Computed values

- ordered CuGa₀.₅Al₀.₅O₂ in P-3m1, -3% biaxial strain parallel to (0001): MACE-MPA-0+D3(BJ) (machine-learned potential) ΔE vs. the undeformed cell 19.62 meV/atom, mean in-plane normal stress in the tension-positive convention -10.72 GPa
- ordered In₀.₅GaAl₀.₅O₃ in Cm: MACE-MPA-0+D3(BJ) (machine-learned potential) formation energy per atom -2.22 eV/atom
- Ti₂AuCu in P4mm: MACE-MPA-0 (machine-learned potential) volume per atom 15.6 Å3/atom
- TiMoS₄ in P-6m2, constrained to the WMoS₄ lattice: r²SCAN+D3(BJ) mean nearest-neighbour (NN) spacing 2.394 Å, mean Ti-site bond distance (CN = 6) 2.388 Å
- LiPd2FeO4 in C2/m, +3% biaxial strain in the (010) plane, other dimensions held: GGA-PBE net magnetization 0.29 μB/atom
- ordered In₀.₇₅Ga₀.₂₅Se in P3m1, +2% biaxial (10-10) strain at constant perpendicular cell length: PBE+D3(BJ) ΔE vs. the undeformed cell 4.085 meV/atom, mean in-plane normal stress in the tension-positive convention 1.098 GPa
- IrRuSi2 in Pmn21: r²SCAN DOS within ~0.2 eV of EF 0.265 states/eV per atom
- H4GaNF4 in I4/mcm: PBE0 calculated minimum vertical band gap 8.232 eV
- Ga2Al3Sb5 in Imm2, -2.25% biaxial strain in the (100) plane: r²SCAN volume per atom 28.4 Å3/atom
- zinc-blende GaN in F-43m, +1.5% uniaxial strain along [111]: GFN1-xTB (tight binding) (remark: without LO-TO splitting) ω_max(Γ) 408 cm⁻¹; vs experimental value: unstrained GaN (F-43m): highest zone-centre phonon 552 cm⁻¹
- wurtzite BAs in P63mc: GFN1-xTB (tight binding) volume per atom 13.1 Å3/atom; vs experimental value: BAs (F-43m): volume 13.63 Å³/atom (diffraction)
- WS2 in P63/mmc: HSE06@PBE calculated electronic band gap 1.33 eV; vs experimental value: band gap 1.35 eV (layer-type)
- Co₄NiSi₁₀ in C2/m, -1.2% axial strain in the [010] direction: GGA-PBE maximum first-shell bond length around nickel 2.359 Å, mean lateral strain ε_lat 0.391 %
- KCr₃O₈ in C2/m, -2% axial strain in the [001] direction: GGA-PBE highest spin moment of any atom 2.656 μ_B
- MnFeCo₃Ni₃ in P4mm: r²SCAN+rVV10 DOS within ~0.2 eV of EF 0.578 states/eV per atom, near-EF spin polarization -49.72 %, highest spin moment of any atom 3.579 μ_B
- B2CS in R3m: PET-MAD-S 1.6 (machine-learned potential) formation energy per atom -0.20 eV/atom